First-principles data

compound; symmetry; system; theory; remark; result; experimental value
Ru5Ge2Si3; P4/mmm; -; DFT (PBEsol); -; volume 13 Å³/atom; -
trigonal ordered CuS₀.₂₅Se₀.₂₅Te₀.₅; P3m1, no. 156; under biaxial strain of +3% in the (10-10) plane; SCAN+rVV10; -; density of states within about 0.2 eV of the Fermi level 0.719 states/eV per atom; -
tetragonal LaIr₂B₂N; I4/mmm, no. 139; uniaxial [001] strain of +0.8%; DFT (r2SCAN); -; lowest optical phonon at the zone centre (negative if imaginary) 102.5 cm⁻¹; -
monoclinic LiC₂Se₂; C2/m, no. 12; -; hybrid DFT (HSE06); -; computed smallest direct gap 1.505 eV; -
orthorhombic NbVRh₄Sn₂; Cmmm, no. 65; -; AM05; not the ground state; magnetic moment 0.2 μB/atom; -
monoclinic Hf₃Te₂SeH₃I₃; Cm, no. 8; -; DFT (r2SCAN); -; hole mass (harmonic mean over directions) 0.633 m_e; -
cubic Ag₈B₃C; Pm-3m, no. 221; -; hybrid DFT (HSE06); -; computed band gap 0.0 eV; -
tetragonal SrMnGe; P4/nmm, no. 129; uniaxial [001] strain of +1%; WC; -; magnetic moment 0.7 μB/atom; -
monoclinic Po₃TeSe₈; P2/m, no. 10; -; PET-MAD-S 1.6+D3(BJ) (machine-learned potential); -; formation energy -0.1 eV/atom; -
Cd3Mg3S4Te2; P3m1; -; DFT (PBEsol); without LO-TO splitting; highest zone-center phonon 386 cm-1; -
tetragonal EuZn₃In; I4mm, no. 107; -; WC; -; "density of states within about 0.2 eV of the Fermi level 1.190 states/eV per atom; spin polarisation near the Fermi level 60.88 %; largest spin moment on one atom 6.687 μB"; -
tetragonal ordered Ba₀.₇₅Ca₀.₂₅Se; P4/mmm, no. 123; uniaxial [110] strain of -4.5%; DFT (r2SCAN); -; mean transverse strain 0.670 %; -
BeZn2S2Te; P3m1; -; mBEEF; -; volume 21 Å³/atom; -
R-Nb₂O₅; -; -; hybrid DFT (HSE06); -; computed band gap 3.7 eV; Nb2O5 (phase not stated): band gap 3.4 eV (approximate)
trigonal CaLaIr; P3m1, no. 156; at the lattice parameters of SrLaIr; DFT (PBEsol); -; "density of states within about 0.2 eV of the Fermi level 0.504 states/eV per atom; mean Fermi velocity 3.070 10⁵ m/s; Drude plasma energy (mean over directions) 2.083 eV; Drude plasma energy (in the basal plane) 2.056 eV; Drude plasma energy (along c) 2.137 eV; resistivity times mean free path, ρλ (mean over directions) 40.96 10⁻¹⁶ Ω m²"; -
A-type Gd₂O₃; -; under biaxial strain of -1.2% in the (10-10) plane; HISS; without LO-TO splitting; highest zone-center phonon 501 cm-1; unstrained Gd2O3 (Ia-3): highest zone-centre phonon 569 cm⁻¹ (powder, Raman)
reidite (ZrSiO4); I41/a; -; PET-OMAD-S+D3(BJ) (machine-learned potential); without LO-TO splitting; highest zone-center phonon 883 cm-1; highest zone-centre phonon 887 cm⁻¹ (298 K, Raman)
orthorhombic NiAu₂CuSn₂; Immm, no. 71; uniaxial [001] strain of +1.5%; DFT (PBEsol); -; "density of states within about 0.2 eV of the Fermi level 0.425 states/eV per atom; energy relative to the unstrained cell 1.454 meV/atom; uniaxial stress, positive in tension 1.837 GPa"; -
anti-B-sesquioxide-type Mg₃N₂; -; -; DFT (r2SCAN); -; mean distance from the Mg site to its first shell of neighbours 2.209 Å; -
orthorhombic ordered Zn₀.₂₅Cd₀.₇₅Se; Amm2, no. 38; -; DFT (r2SCAN); -; "highest zone-centre vibration of the computed cell 204.0 cm⁻¹; energy of mixing from CdSe and ZnSe in the P42/mnm structure 13.42 meV/atom"; -
monoclinic Cd₃N₂; C2/m, no. 12; -; r2SCAN+D4; -; formation energy 0.4 eV/atom; Cd3N2 (anti-Tl2O3 type, Ia-3): formation enthalpy 162 kJ/mol
trigonal HfSn₃S₃Se₅; P3m1, no. 156; uniaxial [11-20] strain of +1.5%; r2SCAN+D3(BJ); -; "energy relative to the unstrained cell 1.913 meV/atom; uniaxial stress, positive in tension 1.622 GPa"; -
ZrReSn2S8; C2/m; -; r2SCAN+D3(BJ)-ATM+SOC; -; volume 23 Å³/atom; -
orthorhombic PtNiSi₂; Pmc2₁, no. 26; -; r2SCAN-L; -; formation energy -0.5 eV/atom; -